Simulation summary

- Ag (space group Im-3m), at 7.5 GPa: AM05 density of electronic states g(E) within roughly 0.2 eV on either side of the Fermi level 0.265 states/eV per atom, average Fermi velocity 14.22 10⁵ m/s
- indium bismuthide (space group P4/nmm, No. 129): LDA (remark: doubtful: the k-mesh, or the interpolation on it, may be too coarse) density of electronic states g(E) within roughly 0.2 eV on either side of the Fermi level 0.271 states/eV per atom, average Fermi velocity 5.957 10⁵ m/s
- Cd3 S1 Se2 (space group P3m1, No. 156), uniaxial strain ∥ [0001]: +1.2%: PBE0@PBE calculated VBM–CBM gap 2.1 eV
- Fe1 Ni1 Pt6 (space group P4/mmm, No. 123), biaxially strained by +3% in the (001) plane: PBEsol a-axis lattice constant 5.595 angstrom, cell length c 7.376 angstrom, density 18.49 g/cm3, average nearest-neighbor distance ⟨dNN⟩ 2.703 angstrom, shortest center-to-vertex distance in the Fe coordination polyhedron 2.702 angstrom, maximum first-shell Fe–neighbour separation r_max 2.797 angstrom
- Ga1 N2 Sc1 (space group Cm, No. 8): LDA direction-averaged hole mass mh (harmonic mean) 0.340 m₀
- TCNE (space group P21/c, No. 14), biaxially strained by +1.6% in the (010) plane: MVS (remark: doubtful) direction-averaged hole mass mh (harmonic mean) 2.293 m₀
- Ni1 Ru7 Si6 V2 (space group Fmm2, No. 42): r2SCAN maximum first-shell V–neighbour separation r_max 3.018 angstrom
- Co1 Ni1 Ru2 Si4 (space group Cmmm, No. 65), biaxially strained by +0.5% in the (010) plane: SevenNet-0 (machine-learned potential) volume per atom 12 Å^3/atom
- lithium nitride (space group P6/mmm, No. 191), biaxially strained by +1% in the (0001) plane: r2SCAN (remark: doubtful: two programs disagree under PBEsol) softest optical mode frequency at q = 0 (negative if unstable) 42.94 cm⁻¹
- Al3 Mg1 Sr1 (space group I-4m2, No. 119): SevenNet-0 (machine-learned potential) E_f -0.2 eV atom⁻¹
- Cs1 O4 Rb2 Rh1 (space group I-4m2, No. 119): HSE06 E_f -1.0 eV atom⁻¹
- NiGe (space group C2/m), +1.5% biaxial strain in the (001) plane: r2SCAN+rVV10 volume per atom 13 Å^3/atom [experiment: unstrained NiGe (Pnma): volume 13.40 Å³/atom (diffraction)]
- C6H8Cl2N2Pt (space group P2/c, No. 13): HSE12s+SOC calculated VBM–CBM gap 3.2 eV
- Ca1 Ge1 Li2 (space group Fm-3m, No. 225): rev-vdW-DF2 longitudinal wave speed cL in a polycrystal 5.129 km/s, polycrystalline transverse sound velocity 3.135 km/s, Debye temperature from elastic constants 395.5 K
- Hg2 S6 Sn1 Zn3 (space group P1, No. 1): r2SCAN+SOC me* 0.32 m₀
- Cd1 Hg3 S3 Se1 (space group Amm2, No. 38): Stillinger-Weber (force field) softest optical mode frequency at q = 0 (negative if unstable) 57.98 cm⁻¹
- Cu2 Ta3 (space group I4/mmm, No. 139): HSE06 density of electronic states g(E) within roughly 0.2 eV on either side of the Fermi level 0.432 states/eV per atom
- Co7 Fe2 Ni3 (space group Cm, No. 8): r2SCAN density of electronic states g(E) within roughly 0.4 eV on either side of the Fermi level 0.830 states/eV per atom, spin polarisation near the Fermi level -67.26 %, maximum spin magnetic moment on a single atom 2.959 μB
- BaSrPt2Zn3 (space group Cm): PET-OMat-S (machine-learned potential) (remark: without LO-TO splitting) highest optical phonon frequency at Γ 188 cm⁻¹
- Y3ScIn4 (space group Im-3m): PBEsol volume per atom 25 Å^3/atom
- Ag2 Ge2 Sm1 (space group I4/mmm, No. 139): WC density of electronic states g(E) within roughly 0.2 eV on either side of the Fermi level 3.274 states/eV per atom, spin polarisation near the Fermi level 91.52 %, maximum spin magnetic moment on a single atom 5.584 μB
- Nb2AlC MAX phase, uniaxial strain ∥ [11-20]: +1.2%: r2SCAN density of electronic states g(E) within roughly 0.2 eV on either side of the Fermi level 0.374 states/eV per atom, total energy per atom referenced to zero strain 1.782 meV atom⁻¹, σ (uniaxial, tension positive) 3.135 GPa
- O4 Sc1 W1 (space group I41/a, No. 88): PBEsol volume per atom 11 Å^3/atom
- Tl4SnSe8 (space group R3m): PET-OMAD-S+D3(BJ) (machine-learned potential) volume per atom 27 Å^3/atom
- lithium aluminum oxide (space group P63/mmc, No. 194): r2SCAN me* 0.51 m₀
- Au1 Hg2 In1 S4 (space group Cm, No. 8): HSE06 (remark: doubtful: it includes the strain energy of another functional's geometry) E_f -0.3 eV atom⁻¹
- Si1 W1 (space group P213, No. 198): r2SCAN density of electronic states g(E) within roughly 0.2 eV on either side of the Fermi level 0.543 states/eV per atom
- C4H10 (space group P21/c, No. 14), biaxially strained by -1.2% in the (001) plane: HSE06+D3 (remark: doubtful) direction-averaged hole mass mh (harmonic mean) 3.159 m₀
- C1 Pb1 Zr3 (space group Cmcm, No. 63), in the unit cell of Zr3GaC: LDA density of electronic states g(E) within roughly 0.2 eV on either side of the Fermi level 0.523 states/eV per atom
- wurtzite-stannite Cu2CdGeS4 (space group Pmn21), +1.6% uniaxial strain along [001]: HSE06 calculated VBM–CBM gap 1.7 eV [experiment: unstrained Cu2CdGeS4 (orthorhombic, Pmn21): band gap 2.05 eV]
- gamma-tellurium dioxide, uniaxial strain ∥ [001]: -1%: HSE06 calculated VBM–CBM gap 4.2 eV [experiment: unstrained TeO2 (P41212): band gap 3.58 eV (powder, 295 K, diffuse reflectance)]
- vanadium tetrafluoride (space group P21/c, No. 14), spin-restricted: vdW-DF-cx total energy referenced to the ferromagnetically initialised calculation 292.4 meV per V atom